At the DFT-PBEsol level, ordered MgS0.75Te0.25 (P3m1) shows an incompressibility of 50 GPa.
According to PET-OMAD-S (machine-learned potential), the Pt-Zn-Sn compound Pt4Zn3Sn3 (P2/m) has an incompressibility of 131 GPa.
According to DFT-PBE, ordered Ga0.25In0.75N (P-43m) has an incompressibility of 131 GPa.
At the DFT-PBE level, the Li-Pb compound Li3Pb (Fm-3m) shows an incompressibility of 25 GPa.
At the PET-OMat-S (machine-learned potential) level, CoPd2Si6 (I4/mmm) shows an incompressibility of 129 GPa.
According to DFT-PBE, marcasite-type OsAs2 has an incompressibility of 165 GPa.
At the DFT-PBE level, rock-salt InN (Fm-3m) (in the ScN lattice) shows an incompressibility of 277 GPa. As measured, unstrained InN (rocksalt, Fm-3m) has a bulk modulus of 170 GPa.
At the GFN1-xTB (tight binding) level, cobalt nickel silicide (Co4NiSi10) (Immm) shows an incompressibility of 152 GPa.
According to PW91+U, TiSiO4 (Cmmm) has an incompressibility of 239 GPa.
According to PET-MAD-S 1.6 (machine-learned potential), Ba (Im-3m) has an incompressibility of 9 GPa. Experiment gives it a bulk modulus of 9.3 GPa (quoted experiment).
According to DFT-PBE, Au has an incompressibility of 147 GPa. As measured, Au (Fm-3m) has a bulk modulus of 180 GPa (fcc).
At the vdW-DF-cx level, rhombohedral GeTe shows an incompressibility of 55 GPa. Experiment gives it a bulk modulus of 49.9 GPa.
According to MACE-MPA-0 (machine-learned potential), Heusler SnTiRu2 (Fm-3m) has an incompressibility of 235 GPa.
According to DFT-PBE, niobium tungsten oxide (NbWO4) (Cmmm) has an incompressibility of 257 GPa.
According to MACE-MPA-0 (machine-learned potential), ordered Ta0.5Nb0.5Co3 (P4/mmm) has an incompressibility of 238 GPa.
According to MACE-MPA-0 (machine-learned potential), cesium lead iodide (CsPbI3) (Pm-3m) has an incompressibility of 16 GPa. In experiments on CsPbI3 (orthorhombic Pnma), the bulk modulus is 27.7 GPa (298 K, synchrotron XRD).